Computed values

AgTe in Pnma | SCAN (remark: it relaxed far from the starting structure) | enthalpy of formation -0.05 eV/atom
orthorhombic palladium disulfide | BLYP (remark: it relaxed far from the starting structure) | a-axis length 5.600 Å | b 5.692 Å | unit-cell parameter c 15.832 Å; vs lab value: a = 5.46, b = 5.541, c = 7.531 Å (diffraction, on the paper's own axes)
full-Heusler Ni₂ZrSn | optB86b-vdW | a-axis length 6.269 Å; vs lab value: a = 6.266 Å (diffraction)
lithium triniobate (LiNb₃O₈) in P2₁/c | PBE (remark: of the electrons alone, at long wavelengths) | refraction index 2.35 | refractive index anisotropy (Δn) 0.123
Ba₄Ag₃Ge₂₀ in Pm3̄n | HSE06 | volume 24.0 Å³/atom; vs lab value: volume = 23.59 Å³/atom (diffraction)
B19 TiPt in Pmma | r2SCAN | a-axis length 4.596 Å | b 2.785 Å | unit-cell parameter c 4.863 Å; vs lab value: a = 4.55 Å (powder, X-ray diffraction, on the paper's own axes)
CaNb2O6 in Pbcn | revPBE+D3 | enthalpy of formation -2.78 eV/atom; vs lab value: formation enthalpy = -2664 kJ/mol (powder, 298.15 K)
L12 CrPt3 in Pm-3m | HSE06 | a-axis length 3.907 Å; vs lab value: a = 3.873 Å (diffraction)